Formula  Symmetry  Case  Theory  Remark  Result  expt.
monoclinic Na₃SbO₄  No. 13  -  HSE06  -  formation energy -1.67 eV/atom  Na3SbO4 (phase not stated): formation enthalpy = -352 kcal/mol (298 K)
rhombohedral Rb₃AgC₄  No. 166  -  a fit to the RPA's screening (on r²SCAN's bands)  -  inverse range of the screening 1.19 Å⁻¹  -
rhombohedral CoTcSb₂O₆  No. 146  -  r2SCAN  -  computed least direct gap 1.27 eV  -
Li3Mn4O7  R3  pair: Li Mn  a learned potential  -  cost of the cheapest exchange of two atoms by a learned potential 0.23 eV; height of the lowest other order in a small cell by a learned potential -14 meV per atom  -
triclinic CaGe₂O₅  -  -  G0W0 with the Wannier-Mott model (from r²SCAN)  with the binding by the Wannier-Mott model  computed optical gap by G0W0 and the Bethe-Salpeter equation 5.13 eV  -
tetragonal Na₂PdH₄  No. 123  -  r2SCAN  -  electronic permittivity by r2SCAN 4.79  -
CsAu  P63/mmc  -  r²SCAN+rVV10  -  formation energy -0.32 eV/atom  -
rhombohedral TiB  No. 166  -  r2SCAN  -  formation energy -0.80 eV/atom  TiB (Pnma): formation enthalpy = -38.3 kcal/mol, or -0.83 eV/atom (298 K, high-temperature equilibrium)
orthorhombic CrMnAs₂  No. 26  -  PBE  -  formation energy -0.20 eV/atom  -
tetragonal Rb₃Hg₂F₇  No. 139  -  HSE06  -  computed band gap 3.02 eV  -
tetragonal Sr₁₂Ni₂Sn₃  No. 139  -  r2SCAN  -  formation energy -0.31 eV/atom  -
tetragonal FeW₂O₆  No. 136  -  r2SCAN  -  formation energy -2.04 eV/atom  -
tetragonal SrCrO₂  No. 123  double counting: following, kelvin: 600  PBEsol+DMFT at 600 K, paramagnetic  -  paramagnet's gap by DMFT 1.9 eV; paramagnet's largest lasting local moment along one axis by DMFT 3.8 μB; largest instantaneous local moment along one axis by DMFT 3.88 μB  -
rhombohedral GaMo₄S₈  No. 160  -  PBE  -  largest atomic moment 0.18 μB; magnetisation 0.05 T; lead of parallel spins over the best other order 1 meV per magnetic atom  -
orthorhombic Mg₂MnN₃  No. 36  -  PBE  -  density 3.36 g/cm³; energy above competing phases 41 meV/atom; cohesive energy 4.33 eV/atom  -
monoclinic AcAlCl₆  No. 5  -  r²SCAN+rVV10  -  volume 30.1 Å³/atom  -
FeSi  Pm-3m  -  r2SCAN  -  formation energy -0.27 eV/atom  FeSi (P213): formation enthalpy = -80.33 kJ/mol (298 K)
orthorhombic KMn₂O₃  No. 71  -  r²SCAN+U  -  computed band gap 0.00 eV  -
T1-phase NaNbO₃  -  -  PBE  -  formation energy -2.49 eV/atom  NaNbO3 (orthorhombic perovskite, Pbcm): formation enthalpy = -1299 kJ/mol (powder, 298 K, oxide melt solution calorimetry with thermochemical cycle)
rhombohedral MnPdF₆  No. 148  -  r²SCAN+U fit to orders, Monte Carlo  -  Néel temperature by the fit to orders 62 K  -
orthorhombic BaTi₄O₉  No. 59  -  r2SCAN  the crystal is unstable  energy given off on taking up solid Si 1.14 eV per Si atom  -
ScNi5  F-43m  double counting: fixed, kelvin: 600  PBEsol+DMFT at 600 K with a fixed double counting, paramagnetic  -  paramagnet's gap by DMFT 0.0 eV; mass enhancement by DMFT 1.7; electronic heat capacity coefficient γ by DMFT, per formula unit 33.1 mJ/(mol K²); paramagnet's largest lasting local moment along one axis by DMFT 0.4 μB; largest instantaneous local moment along one axis by DMFT 1.03 μB  -
orthorhombic Eu₂RhPd₂Si₃  No. 38  -  r2SCAN  -  largest atomic moment 6.72 μB; magnetisation 0.00 T; size of the spin polarisation at Fermi level 0.0 %; lead of parallel spins over the best other order -7 meV per magnetic atom  -
monoclinic NH₄PCl₄  No. 4  -  r²SCAN+D4  -  density 1.69 g/cm³; energy above competing phases 24 meV/atom  -